Compound; Space group; Case; experimental value; Functional; Remark; Result
InNSr; P4/nmm, No. 129; -; -; rev-vdW-DF2; -; E_form -0.58 eV/atom
Co; Fm-3m, No. 225; -; bulk modulus 187 GPa (fcc); DFT-PBEsol; -; bulk elastic modulus 243 GPa
CoPt7; I4/mmm, No. 139; cell parameters taken from Rh7Co; -; DFT (LDA); -; "D(E) averaged from about 0.4 eV below to about 0.4 eV above E_F 1.332 states/eV per atom; max. atomic spin moment m_s 1.704 μB"
C4Nb2SiZr; P3m1, No. 156; -; -; r2SCAN+SOC; -; calculated band gap E_g 0.00 eV
As2B5PSb2; I-4m2, No. 119; -; -; vdW-DF; -; volume per atom 16.0 Å³ per atom
AsBaMoO6; P-31c, No. 163; -; -; OFR2; -; net magnetization 0.11 Bohr magnetons per atom
Ca2ScMoO6; C2/m; -; -; DFT-PBEsol; -; "optical reflectivity at a wavelength of 589 nm 13.69 %; index of refraction at 589 nm 2.174; k (589 nm) 0.016; index of refraction at 193 nm 2.131"
Br4Ti2Zn; C2/m, No. 12; -; -; r2SCAN+rVV10; doubtful: the gap is so narrow that the bands may be inverted; hole effective mass (harmonic mean over directions) 1.135 mₑ
BiSbSeTe2; C2; -; -; r2SCAN+D3(BJ); -; hole effective mass (harmonic mean over directions) 0.409 mₑ
C2MoSi; P-4m2, No. 115; -; -; TPSS; -; volume per atom 11.8 Å³ per atom
cubic O2Zr; Fm-3m, No. 225; -; band gap 5.8 eV (cubic fluorite, indirect); DFT-HSE06; -; calculated band gap E_g 5.03 eV
rocksalt CdTe; -; +0.8% strain applied along the [001] axis; unstrained CdTe (F-43m): band gap 1.44 eV; DFT-HSE06; -; calculated band gap E_g 0.00 eV
Cu2Ni7; C2/m, No. 12; -; -; DFT-r2SCAN; -; average Ni-site bond length (12 nearest neighbors) 2.470 angstrom
NSe2; Im-3; -; -; PBEsol+D3(BJ); -; volume per atom 19.5 Å³ per atom
Ag2Ta; Immm, No. 71; -; -; vdW-DF-cx; doubtful: it includes the strain energy of another functional's geometry; E_form 0.33 eV/atom
C8H9NOS; P-1, No. 2; at a pressure of 4.5 GPa; -; r2SCAN+D3(BJ); doubtful; CBM effective mass 2.66 mₑ
C4H16B5NO11; P1, No. 1; under biaxial strain of +1.5% in the (001) plane; -; PBEsol+D3; -; CBM effective mass 0.73 mₑ
AgCdPS4; I-4, No. 82; -; -; G0W0+BSE; -; "ground-state direct-exciton binding energy 0.374 eV; photon energy of the first optically allowed exciton resonance 3.697 eV; refractive index at 589 nm including excitonic effects 2.424"
Zr3Ti2Si3; Cmcm; -; -; PET-OMat-S (machine-learned potential); -; volume per atom 18.0 Å³ per atom
BaCrLi2O4; I-42m, No. 121; AFM ↑↓↑↓; -; MN15-L; -; max. atomic spin moment m_s 2.127 μB
CoFe4MnNi2Pt4; P4mm, No. 99; -; -; DFT-HSE06; doubtful: the cell isn't fully relaxed; net magnetization 1.93 Bohr magnetons per atom
Al4B3P3As4; R3m; -; -; AK13; -; hole effective mass (harmonic mean over directions) 0.356 mₑ
AgBaBi; P6_3/mmc, No. 194; under biaxial strain of +1.5% in the (11-20) plane; unstrained AgBaBi (P63/mmc): a = 4.953, c = 9.146 Å (diffraction); DFT-PBEsol; -; "length of lattice vector a 4.966 angstrom; c 9.259 angstrom; D_calc 7.721 g/cm³; mean nearest-neighbor separation 3.112 angstrom; shortest Ba–X distance (X in the first shell) 3.650 angstrom; distance from barium to the furthest atom in its first coordination sphere 3.714 angstrom"
Ag4MgPd4; I4/mmm, No. 139; under biaxial strain of +3% in the (110) plane; -; MACE-MPA-0 (machine-learned potential); -; "E_strain 7.403 meV atom⁻¹; average in-plane stress (tensile positive) 2.089 GPa"
LaN2OTa; Fmmm, No. 69; -; -; mBEEF; doubtful; CBM effective mass 0.38 mₑ
Ti8Fe6CoIr; I4/mmm; -; -; PET-OMat-S (machine-learned potential); -; volume per atom 13.3 Å³ per atom
Co7K4O16; P2_1, No. 4; -; -; DFT-PBEsol; -; "isotropic shear modulus μ (Hill approximation) 28.30 GPa; VRH-averaged elastic modulus E 75.21 GPa; max. atomic spin moment m_s 2.386 μB; Poisson's ratio ν_H in the Hill approximation 0.329; longitudinal sound speed in the polycrystalline material 5.189 km s⁻¹; aggregate shear-wave velocity V_S 2.621 km s⁻¹"
Zn4Sn3SiP8; C2; +2.4% biaxial strain in the (001) plane; -; PET-MAD-S 1.6 (machine-learned potential); -; volume per atom 22.5 Å³ per atom
CoPdPtSi3; P4mm, No. 99; at a pressure of 5 GPa; -; DFT (LDA); -; D(E) averaged from about 0.2 eV below to about 0.2 eV above E_F 0.495 states/eV per atom
alpha-O; C2/m; at 1.5 GPa; -; HISS; -; net magnetization 1.00 Bohr magnetons per atom
C4CoCsO4; I-4, No. 82; -; -; BEEF-vdW; doubtful: it includes the strain energy of another functional's geometry; E_form -0.96 eV/atom
ordered Ba1.5Ca0.5HfO4; P-3m1, No. 164; -; -; DFT-HSE06; doubtful: two programs disagree under PBEsol; calculated band gap E_g 5.23 eV